{"compound": "Ba2SrTi3O9", "space_group": "Cmmm", "system": "+1% biaxial strain in the (001) plane", "method": "MACE-MPA-0 (machine-learned potential)", "V/N [Å^3/atom]": 13.0}
{"compound": "W4S3Se2Te3", "space_group": "Pm, #6", "method": "rev-vdW-DF2", "V/N [Å^3/atom]": 22.8}
{"compound": "GeSi2O6", "space_group": "C222, #21", "system": "+2% [001] uniaxial strain", "method": "PBEsol", "V/N [Å^3/atom]": 14.7}
{"compound": "scandium tantalate", "space_group": "Cmc21, #36", "system": "biaxial ε_∥ = +1%, (001) plane", "method": "PBEsol", "V/N [Å^3/atom]": 12.8}
{"compound": "Au3In2", "space_group": "P-3m1, #164", "method": "SevenNet-0 (machine-learned potential)", "V/N [Å^3/atom]": 22.3}
{"compound": "beryllium telluride", "space_group": "F-43m, #216", "method": "PET-OMat-S (machine-learned potential)", "V/N [Å^3/atom]": 22.7}
{"compound": "Al4PAs3", "space_group": "Pmm2, #25", "system": "biaxial ε_∥ = +2.25%, (001) plane", "method": "PET-MAD-S 1.6+D3(BJ) (machine-learned potential)", "V/N [Å^3/atom]": 22.5}
{"compound": "CaMgTi2P4", "space_group": "P4/mmm, #123", "method": "MACE-MPA-0 (machine-learned potential)", "V/N [Å^3/atom]": 18.0}
{"compound": "TiTa2Nb2Ru5", "space_group": "P4/mmm, #123", "system": "under an applied pressure of 2.5 GPa", "method": "PBE", "V/N [Å^3/atom]": 15.6}
{"compound": "2H-SnS2", "space_group": "P-3m1", "method": "MACE-MPA-0+D3(BJ) (machine-learned potential)", "V/N [Å^3/atom]": 22.2}
{"compound": "Cd5S3Se2", "space_group": "Cm, #8", "system": "biaxial ε_∥ = -3%, (001) plane", "method": "PBE", "V/N [Å^3/atom]": 26.7}
{"compound": "NiV2S4", "space_group": "C2/m", "method": "PBE", "V/N [Å^3/atom]": 14.8}
{"compound": "Hg6S2Se3Te", "space_group": "P3m1, #156", "system": "biaxial ε_∥ = -1%, (0001) plane", "method": "LDA", "V/N [Å^3/atom]": 27.3}
{"compound": "Pb2Se2VO8Cl", "space_group": "P21, #4", "measured": "volume = 15.75 Å³/atom (293 K, diffraction)", "method": "LDA", "V/N [Å^3/atom]": 14.8}
{"compound": "YBiTe3", "space_group": "R3m, #160", "method": "PBE+D3(BJ)", "V/N [Å^3/atom]": 33.2}
{"compound": "KGe2Br5", "space_group": "I4/mcm, #140", "method": "PET-OMat-S (machine-learned potential)", "V/N [Å^3/atom]": 32.6}